Computed values

NiRu [P4/mmm], on the lattice of NiFe | WC | density of electronic states g(E) within roughly 0.2 eV on either side of the Fermi level: 1.133 states/eV per atom | mean Fermi speed: 4.373 10⁵ m/s | maximum local spin moment: 0.000 μ_B
V7PbO12 (vanadium lead oxide) [C2/m, monoclinic] | PBE+U | E_form: -2.30 eV/atom
La-Ir compound LaIr3 [R-3m, rhombohedral], (0001)-plane biaxial strain: +1.6%, cell clamped out of plane | PET-MAD-S 1.6 (machine-learned potential) | elastic strain energy: 9.632 meV atom⁻¹ | mean biaxial stress (tension positive): 5.054 GPa
GeBiInTe4, 2D form, in-plane strain: -1%, biaxial | GGA-PBE (remark: doubtful) | EA: 4.45 eV
TaCoCu [Cmcm], +4.5% shear strain between [001] and [010] | GGA-PBEsol | mean nearest-neighbour distance: 2.465 Å | shortest bond length from Cu to its first coordination sphere: 2.323 Å | maximum distance from Cu to its first-shell neighbors: 2.407 Å
Sc4GeAlC2 [P-6m2, hexagonal] | GGA-PBE | density of electronic states g(E) within roughly 0.2 eV on either side of the Fermi level: 0.425 states/eV per atom
B2NP [R3m, rhombohedral] | LDA (remark: doubtful: the gap is so narrow that the bands may be crossed or inverted) | calculated energy band gap: 0.10 eV
Li3Ni2SbO6 [C2/m, monoclinic] | LDA | density: 5.529 g cm⁻³ | mean nearest-neighbour distance: 2.023 Å | unit-cell parameter a: 5.107 Å | b-axis lattice constant: 8.864 Å | cell parameter along the c axis: 5.009 Å | β angle of the conventional unit cell: 109.4 °; vs observed: a = 5.183, b = 8.968, c = 5.158 Å (powder, X-ray diffraction, on the paper's own axes)
NbWMo2Se8 (niobium tungsten molybdenum selenide) [Imm2, orthorhombic], +0.75% biaxial strain parallel to (010) | PBE+D3(BJ) | unit-cell parameter a: 3.343 Å | b-axis lattice constant: 25.16 Å | cell parameter along the c axis: 5.788 Å | density: 7.507 g cm⁻³ | mean nearest-neighbour distance: 2.543 Å | shortest bond length from Se to its first coordination sphere: 2.535 Å
HfSnS2Se2 [Pm, monoclinic], at 3 GPa | PBE+D3(BJ) | calculated energy band gap: 0.00 eV
Ta-Nb-Mo compound TaNbMo3 [Cm, monoclinic], +2% uniaxial strain parallel to [010] | GGA-PBEsol | density of electronic states g(E) within roughly 0.2 eV on either side of the Fermi level: 0.546 states/eV per atom | elastic strain energy: 6.369 meV atom⁻¹ | uniaxial stress (tension positive): 6.503 GPa
B20-type MnGe | r2SCAN+rVV10 (remark: doubtful) | density of electronic states g(E) within roughly 0.2 eV on either side of the Fermi level: 0.461 states/eV per atom | spin polarization near EF: -13.30 %
TiFe2C (titanium iron carbide) [Fm-3m, cubic] | MACE-MPA-0 (machine-learned potential) | cell volume per atom: 9.4 A^3/atom
CdSnO3 (cadmium tin oxide) [R32, rhombohedral] | SevenNet-0 (machine-learned potential) (remark: without LO-TO splitting) | highest Γ-point phonon frequency: 586 cm^-1
ordered MgS0.8Te0.2 [I-4m2, tetragonal] | PET-OMat-S (machine-learned potential) | E_form: -1.28 eV/atom
Sc-Hf-Nb compound ScHf2Nb [Pmm2, orthorhombic], (001)-plane biaxial strain: +1.5%, cell clamped out of plane | optB88-vdW | density of electronic states g(E) within roughly 0.2 eV on either side of the Fermi level: 0.963 states/eV per atom | mean Fermi speed: 2.845 10⁵ m/s
SbNbO4 [Pnna, orthorhombic] | r²SCAN | calculated minimum direct band gap: 3.035 eV; vs observed: SbNbO4 (Pna21): band gap 3.12 eV (powder)
ordered GeS0.5Se0.5 [R-3m, rhombohedral] | HSE (remark: doubtful: the step to a band edge, which was taken from another method's bands, may not hold here) | calculated energy band gap: 0.00 eV; vs observed: GeS0.5Se0.5 (alloy, Pnma): band gap 1.28 eV (optical absorption)
Mg4Zn3O7 (magnesium zinc oxide) [Cm, monoclinic], -3% uniaxial strain parallel to [001] | SevenNet-l3i5 (machine-learned potential) | elastic strain energy: 6.683 meV atom⁻¹ | uniaxial stress (tension positive): -7.088 GPa
SnSb2Te4, 2D form, in-plane strain: +1%, biaxial | HSE06@PBE | calculated minimum direct band gap: 0.951 eV
CuGaSSe [Cc], at 4 GPa | GGA-PBEsol | maximum distance from S to its first-shell neighbors: 2.279 Å | volumetric change: -4.456 %
cubic BaFeO3 [Pm-3m] | GGA-PBEsol | elastic tensor component C44: 119.0 GPa | maximum local spin moment: 2.798 μ_B | Poisson's ratio νH in the Hill approximation: 0.238 | longitudinal wave velocity of the polycrystalline aggregate: 6.489 km/s | aggregate shear-wave velocity VS: 3.803 km/s | θD^el: 552.0 K
SiBr4 [P21/c] | LDA | calculated energy band gap: 3.81 eV
ScBN2 [R3m] | RPBE | average electron effective mass: 1.38 m₀